{"compound": "ordered MgS0.5Se0.5", "space_group": "No. 8", "method": "PBE", "remark": "doubtful: it includes the strain energy of another functional's geometry", "formation energy [eV/atom]": -1.31}
{"compound": "Co1 Ge3 Nb3 Ru2", "space_group": "No. 46", "method": "PBE", "largest spin moment on one atom [μB]": 0.690}
{"compound": "Cd1 O4 Sn1 Zn1", "space_group": "No. 51", "system": "+1.6% biaxial strain in the (001) plane, other dimensions held", "method": "PBE", "mean distance to the nearest neighbour [Å]": 2.081, "shortest distance from Sn to its first shell of neighbours [Å]": 2.015, "longest distance from Sn to its first shell of neighbours [Å]": 2.198}
{"compound": "ZrTe2", "space_group": "P-3m1", "system": "on the lattice of RhTe2", "method": "WC", "density of states within about 0.2 eV of the Fermi level [states/eV per atom]": 0.423, "mean Fermi velocity [10⁵ m/s]": 4.658}
{"compound": "ZrSe2", "space_group": "Fm-3m", "method": "PBE", "volume [Å³/atom]": 24.0}
{"compound": "Ni4AgAuSn2", "space_group": "P4/mmm", "system": "+1.5% biaxial strain in the (001) plane", "method": "PBE", "volume [Å³/atom]": 14.9}
{"compound": "F6 Sn1 Tl2", "space_group": "No. 164", "method": "PBEsol", "volume [Å³/atom]": 16.8}
{"compound": "Cd2 Mg3 Se6 Zn1", "space_group": "No. 1", "system": "P1 order with 60% unlike pairs", "method": "LDA", "hole mass (harmonic mean over directions) [m_e]": 0.360}
{"compound": "F6 Pt1 Rb2", "space_group": "No. 164", "system": "on the lattice of K2PtF6", "method": "PBE", "mean distance to the nearest neighbour [Å]": 2.176, "mean distance from the Rb site to its 12 nearest neighbours [Å]": 2.973}
{"compound": "C4 Si3 Ti1", "space_group": "No. 160", "method": "PBEsol", "remark": "without LO-TO splitting", "highest zone-center phonon [cm-1]": 853}
{"compound": "ScYAl2O6", "space_group": "R3", "method": "PBEsol", "remark": "doubtful", "hole mass (harmonic mean over directions) [m_e]": 2.391}
{"compound": "GeSi2", "space_group": "Cm", "system": "+2% uniaxial strain along [100]", "method": "PBEsol", "lattice constant a [Å]": 14.77, "lattice constant b [Å]": 3.880, "lattice constant c [Å]": 9.236, "density [g/cm³]": 3.364, "mean distance to the nearest neighbour [Å]": 2.374, "shortest distance from Ge to its first shell of neighbours [Å]": 2.396}
{"compound": "Al", "method": "MACE-MPA-0 (machine-learned potential)", "volume [Å³/atom]": 16.5, "measured": "volume 16.41 Å³/atom (diffraction)"}
{"compound": "Co1 Fe1 Ni2", "space_group": "No. 25", "system": "-0.5% uniaxial strain along [001]", "method": "LDA", "magnetic moment [μB/atom]": 1.35}
{"compound": "Te", "space_group": "No. 221", "system": "at 1 GPa", "method": "LDA", "volume [Å³/atom]": 30.2, "measured": "Te (P3121) at ambient pressure: volume 33.94 Å³/atom (diffraction)"}
{"compound": "BaRbFe4As4", "space_group": "Cmmm", "method": "PBE", "volume [Å³/atom]": 20.1}